First-principles data

formula & space group & system & experimental value & theory & remark & result \\
\hline
Ga4PAsSb2 & P3m1 & - & - & r2SCAN meta-GGA & - & ΔHf -0.28 eV atom⁻¹ \\
LaSc3O6 & R-3 & - & - & PET-OMat-S (machine-learned potential) & - & volume per atom 14.2 Å³ per atom \\
SrPdNiZn & R3m & - & - & r2SCAN meta-GGA & - & basal-plane resistivity scaling figure of merit (ρ0λ) 10.77 10⁻¹⁶ Ω m²; ρλ along the c-axis 33.54 10⁻¹⁶ Ω m² \\
CrGe4 & Im-3m & - & - & GAM & - & magnetic moment 0.47 μB/atom \\
SnGe7Si4 & P1 & (001) biaxial strain, ε = -1.6% & - & DFT (PBEsol) & - & volume per atom 22.1 Å³ per atom \\
CrAg3S4 & P-43m & on the lattice of CrAg3Se4 & - & PET-OMat-S (machine-learned potential) & without LO-TO splitting & highest phonon wavenumber at q = 0 (without LO–TO splitting) 382 1/cm \\
Hg3ZnSe4 & I-42m & - & - & DFT (PBEsol) & - & modulus of rigidity (Hill average) 17.13 GPa; E_Hill 46.53 GPa; C11 67.46 GPa; C12 48.21 GPa; C13 48.17 GPa; C33 67.18 GPa \\
ZrSi2O6 & C2/m & - & - & DFT (PBEsol) & - & static εr 33.5 \\
Al4NP3 & P-4m2 & - & - & r2SCAN meta-GGA & - & ΔHf -0.78 eV atom⁻¹ \\
VRhZn & P4/nmm & (001) biaxial strain, ε = -3% & - & PET-OMAD-S (machine-learned potential) & without LO-TO splitting & highest phonon wavenumber at q = 0 (without LO–TO splitting) 330 1/cm \\
Pb2GeSi7 & Imm2 & - & - & r2SCAN meta-GGA & - & ΔHf 0.23 eV atom⁻¹ \\
NbVO5 & P4/nmm & 9 GPa & - & TASK & - & calculated VBM–CBM gap 2.53 eV \\
Rh3Pd3Zn3InGa2 & Cmm2 & 4 GPa & - & r2SCAN meta-GGA & - & a-axis lattice constant 4.340 Å; b-axis lattice constant 13.03 Å; c 5.931 Å; ρ_calc 10.68 g/cc; average nearest-neighbor distance ⟨dNN⟩ 2.578 Å; shortest Ga–neighbor distance in the first coordination shell 2.543 Å \\
CuSnBi & P63mc & - & - & r2SCAN meta-GGA & - & N(E) within ~0.2 eV of EF 0.383 states/eV per atom \\
Ti3C2Si & P63/mmc & - & volume = 11.96 Å³/atom (diffraction) & DFT-LDA & - & volume per atom 11.5 Å³ per atom \\
Mg2Cu3Ge & R-3m & - & - & r2SCAN meta-GGA & - & N(E) within ~0.2 eV of EF 0.250 states/eV per atom; ħω_p (directional average) 6.063 eV; in-plane Drude plasma frequency 5.949 eV; ωp ∥ c 6.283 eV; direction-averaged ρλ 12.91 10⁻¹⁶ Ω m²; basal-plane resistivity scaling figure of merit (ρ0λ) 13.20 10⁻¹⁶ Ω m² \\
Sr4BaS5 & I4/mmm & - & - & rSCAN & doubtful: it includes the strain energy of another functional's geometry & ΔHf -2.43 eV atom⁻¹ \\
HfZrN2O & I4mm & - & - & DFT (PBEsol) & doubtful & hole conductivity effective mass (directional harmonic mean) 0.587 mₑ \\
Li2TlSb & Fm-3m & - & - & DFT (PBEsol) & - & volume per atom 21.0 Å³ per atom \\
Sc2GeS & R-3m & - & - & r2SCAN meta-GGA & - & volume per atom 19.5 Å³ per atom \\
NaO & Immm & - & NaO (hexagonal, P-62m): density = 2.6 g/cm³ & DFT (PBEsol) & - & ρ_calc 2.467 g/cc; average nearest-neighbor distance ⟨dNN⟩ 1.930 Å; a-axis lattice constant 3.572 Å; b-axis lattice constant 4.846 Å; c 6.064 Å; average of the 6 shortest interatomic distances from the Na site 2.370 Å \\
SrZrAu2 & P4/mmm & on the lattice of SrZrPd2 & - & HSE06 hybrid DFT & doubtful & average vF 4.488 10⁵ m/s \\
BaHfV2O8 & P-3m1 & (10-10) biaxial strain, ε = +2% & - & DFT (PBEsol) & - & strain energy per atom 3.898 meV/atom; mean in-plane stress (negative in compression) 1.824 GPa \\
ZnCN2 & I-4m2 & - & - & r2SCAN-L & - & hole conductivity effective mass (directional harmonic mean) 0.874 mₑ \\
EuNiZnAl2 & Fmm2 & - & - & r2SCAN+SOC & - & magnetic moment 1.38 μB/atom \\
Si3Ge2Sn & Imm2 & - & - & HISS & - & calculated VBM–CBM gap 1.04 eV \\
Cu2HgSiSe4 & I-42m & (001) biaxial strain, ε = -4.5% & - & HSE06 hybrid DFT & - & volume per atom 22.0 Å³ per atom \\
Rb2AgRhH6 & P-3m1 & (0001) biaxial strain, ε = -4.5% & - & DFT (PBEsol) & - & static εr 8.1 \\
Pb5Se4Te & C2/m & +1.5% uniaxial strain along [001], other dimensions held & - & HISS & - & calculated direct band gap 1.017 eV; strain energy per atom 1.570 meV/atom; tension-positive uniaxial stress 1.111 GPa \\
TiPTe & Immm & - & - & r2SCAN+rVV10 & - & ΔHf -0.82 eV atom⁻¹ \\
TlAlCl2F4 & C2/m & at the lattice parameters of TlGaCl2F4 & - & DFT (PBEsol) & - & lowest optical phonon frequency at Γ (imaginary shown as negative) 70.56 1/cm; average electronic part of the relative permittivity 3.162; isotropically averaged refractive index n(λ → ∞) 1.778 \\
ScTiCu & P4/nmm & - & - & PET-OMAD-S (machine-learned potential) & - & lowest optical phonon frequency at Γ (imaginary shown as negative) 103.3 1/cm \\